Computed values

r2SCAN+SOC predicts that Ti2InC (P63/mmc) (-0.75% uniaxial strain along [0001]) has an atomic volume of 15 A^3/atom.
rVV10 gives Sn2S3Se (P-1) an atomic volume of 25 A^3/atom.
DFT-PBEsol gives FeCo5Ge2 (I4/mmm) an atomic volume of 11 A^3/atom.
DFT-HSE06 predicts that VCuAu2 (I-4m2) (remark: not the ground state; doubtful: the cell isn't fully relaxed) has an atomic volume of 16 A^3/atom.
DFT-HSE06 gives TaW2CN2 (C2) (at 5 GPa) an atomic volume of 10 A^3/atom.
PET-OMAD-S+D3(BJ) (machine-learned potential) predicts that lithium antimonide (Pm-3n) has an atomic volume of 16 A^3/atom. Measurements on Li3Sb (Fm-3m) find a volume of 17.75 Å³/atom (diffraction).
MACE-MPA-0 (machine-learned potential) predicts that Co2GaGe (Fm-3m) ((001) biaxial strain, ε = +1.5%) has an atomic volume of 12 A^3/atom.
DFT-r2SCAN gives CaNiCu2 (R3m) an atomic volume of 17 A^3/atom.
DFT-HSE06 predicts that ZnGeP2 (C222) has an atomic volume of 20 A^3/atom. In the lab, ZnGeP2 (I-42d) shows a volume of 20.05 Å³/atom (diffraction).
SevenNet-0 (machine-learned potential) predicts that Lu2RuAgC (P4/mmm) has an atomic volume of 18 A^3/atom.
DFT-r2SCAN gives CaMgC3 (Pmn21) an atomic volume of 15 A^3/atom.
r2SCAN+D3(BJ)-ATM gives BaSrGa4O8 (P-31m) an atomic volume of 14 A^3/atom.